Calculated properties

In₂AuSc₃ (P4/mmm) was studied in HSE06 hybrid DFT (remark: doubtful: it relaxed to a cell whose proportions differ from the given one's by over 8%), where its bulk modulus equals 81 GPa. ZrS2 (R-3m) (+1% biaxial strain in the (0001) plane, other dimensions held) was studied in HSE06+D3(BJ), where its calculated smallest direct gap equals 2.148 eV, its energy relative to the unstrained cell equals 2.386 meV/atom and its mean in-plane stress, positive in tension equals 1.738 GPa. Au₂BeGeO₄ (I4̄) was studied in r²SCAN+D3(BJ)-ATM, where its formation energy equals -1.1 eV per atom. Within DFT (PBEsol), Au₃Na₂KSb₂ (R3̄m) is found to have a calculated band gap of 0.0 eV. Ta2Co (I4/mcm) was studied in PET-OMAD-S (machine-learned potential), where its lowest optical phonon at the zone centre (negative if imaginary) equals 95.41 cm⁻¹. V₅TaC₃ (R3) (in the TaNb₅C₃ lattice) was studied in MS0, where its density of states within about 0.2 eV of the Fermi level equals 0.747 states/eV per atom. Sn₃RhLa (I4mm) was studied in DFT (PBEsol), where its density of states within about 0.2 eV of the Fermi level equals 0.369 states/eV per atom, its shear modulus (Hill average) equals 28.92 GPa, its Young's modulus (Hill average) equals 77.97 GPa, its elastic constant C11 equals 138.8 GPa, its elastic constant C12 equals 52.43 GPa and its elastic constant C13 equals 63.91 GPa. AlYO₃ (R3̄c) was studied in DFT (PBEsol) (remark: without LO-TO splitting), where its highest zone-center phonon frequency equals 763 cm⁻¹. CuAu-ordered Ga₀.₅Al₀.₅N ([100]–[001] shear strain: +1.12%) was studied in PET-OMAD-S (machine-learned potential), where its lowest optical phonon at the zone centre (negative if imaginary) equals 245.4 cm⁻¹, its mean lattice thermal conductivity at 300 K equals 127.0 W/(m K), its lattice thermal conductivity across the c axis at 300 K equals 137.3 W/(m K), its lattice thermal conductivity along the c axis at 300 K equals 106.3 W/(m K) and its mean lattice thermal conductivity at 300 K with a single isotope of each element equals 135.4 W/(m K). Al₃N₂As (P3m1) was studied in DFT (PBEsol) (remark: without LO-TO splitting), where its highest zone-center phonon frequency equals 813 cm⁻¹. BaNi2Si (R-3m) was studied in PBEsol+DMFT, where its largest lasting moment of a d shell in the paramagnet equals 0.068 μB, its largest instantaneous moment of a d shell equals 0.948 μB and its mass enhancement of the quasiparticles equals 1.220. Within PET-OMat-S (machine-learned potential), ZrNiF₆ (Fm3̄m) (biaxial ε∥ = -0.75%, (001) plane) (remark: without LO-TO splitting) is found to have a highest zone-center phonon frequency of 669 cm⁻¹. In the lab, FePt (P4/mmm) shows an ordered moment of 2.8 μB (for Fe, by neutron diffraction, on a bulk sample). Within r²SCAN+rVV10, L10 FePt (P4/mmm) (+3% uniaxial strain along [100], other dimensions held) is found to have a density of states within about 0.2 eV of the Fermi level of 0.658 states/eV per atom, a mean Fermi velocity of 5.011 10⁵ m/s, a spin polarisation near the Fermi level of -59.42 %, a largest spin moment on one atom of 3.288 μB, an energy relative to the unstrained cell of 14.47 meV/atom and a uniaxial stress, positive in tension of 10.54 GPa. LiNi (R-3m) (on the lattice of MgNi) was studied in vdW-DF-C09 (remark: doubtful: the average over energy may be far from the value at the Fermi level itself, and can even change the other way), where its density of states within about 0.2 eV of the Fermi level equals 1.155 states/eV per atom. HfRh2Zn (Immm) was studied in r2SCAN meta-GGA, where its volume equals 15 Å³ per atom. D019 GaFe₃ (-0.8% uniaxial strain parallel to [0001]) was studied in DFT (PBEsol) (remark: without LO-TO splitting), where its highest zone-center phonon frequency equals 314 cm⁻¹. PbHgSn2Se4 (Pmmm) was studied in MACE-MPA-0 (machine-learned potential), where its lowest optical phonon at the zone centre (negative if imaginary) equals -38.10 cm⁻¹. Within HSE12, GaIn₂As₂Sb (P3m1) ([0001] axis strained by +1.6%, remaining dimensions unchanged) is found to have a density of states within about 0.2 eV of the Fermi level of 0.030 states/eV per atom. In experiments on SnCu3 (Cmcm), the volume is 14.28 Å³/atom (293 K, diffraction). SnCu₃ (Pm3̄m) was studied in DFT (PBEsol), where its volume equals 14 Å³ per atom. Within GFN1-xTB (tight binding), ordered Ga₀.₇₅Al₀.₂₅P₀.₂₅As₀.₇₅ (P3m1) ((0001) plane strained biaxially by +2%, remaining dimensions unchanged) is found to have an energy relative to the unstrained cell of 7.802 meV/atom and a mean in-plane stress, positive in tension of 2.647 GPa. CrC (Fm3̄m) (biaxial ε∥ = +0.8%, (110) plane) was studied in DFT-LDA, where its net magnetic moment equals 0.0 μB per atom. Within HSE06 hybrid DFT, Li2Al2Se3Te (C2) is found to have a calculated band gap of 3.5 eV. Within DFT (PBEsol), MgAuCsTe₂ (Cmme) (biaxial ε∥ = -1.5%, (010) plane) is found to have a volume of 34 Å³ per atom. Within PBEsol+SOC, Ni₂SiO₄ spinel is found to have a net magnetic moment of 0.6 μB per atom.